DFT results

SCAN gives SnMgO2 (tin magnesium oxide) (#129) a calculated band gap of 2.20 eV.
PBEsol predicts that PdPt3Se3Te (#6) has a density of 9.757 g/cm³, a mean distance to the nearest neighbour of 2.451 Å, a lattice constant a of 6.523 Å, a lattice constant b of 3.724 Å, a lattice constant c of 7.401 Å and a β of the conventional cell of 90.19 °.
HSE06@PBE gives SnSi2O6 (#21) ((001) in-plane biaxial strain of +0.8%) a calculated smallest direct gap of 5.157 eV.
PET-OMat-S+D3(BJ) (machine-learned potential) gives a sheet of ZrPtS2Se2 (+0.75% uniaxial strain in its plane, at right angles to a shortest lattice vector) an energy relative to the unstrained cell of 0.237 meV/atom and a uniaxial stress, positive in tension of 0.322 N/m.
r2SCAN predicts that FeCoB2 (Pmc21) has a density of states within about 0.2 eV of the Fermi level of 0.348 states/eV per atom, a spin polarisation near the Fermi level of -47.46 % and a largest spin moment on one atom of 1.473 μB.
WC gives Li6PbO5 (lithium lead oxide) (#107) a volume of 10.2 Å³ per atom.
MACE-MPA-0 (machine-learned potential) predicts that ZnSiN2 (#160) ((0001) in-plane biaxial strain of +1.5%) has a volume of 11.1 Å³ per atom.
WC gives TiMo2NbO8 (titanium molybdenum niobium oxide) (#35) (remark: doubtful: it includes the strain energy of another functional's geometry) an energy of formation of -2.38 eV per atom.
LAK predicts that trigonal Te (P3121) (remark: doubtful: it relaxed to a cell whose proportions differ from the given one's by over 8%; without LO-TO splitting) has a top optical phonon of 154 cm⁻¹. In experiments on Te (P3121), the highest zone-centre phonon is 144 cm⁻¹ (crystalline tellurium (helical chains), Raman spectroscopy).
optB88-vdW predicts that ordered In0.25Ga0.75Se (#8) ((100) in-plane biaxial strain of +0.8%) has a mean electron mass of 0.09 electron masses.
PET-OMat-S (machine-learned potential) gives Hf2Nb3N5 (hafnium niobium nitride) (#166) (under 20 GPa pressure) a volume of 10.6 Å³ per atom.
PBE+D3(BJ) gives RbPbI2Br (#47) (under 2 GPa pressure) a calculated band gap of 1.61 eV.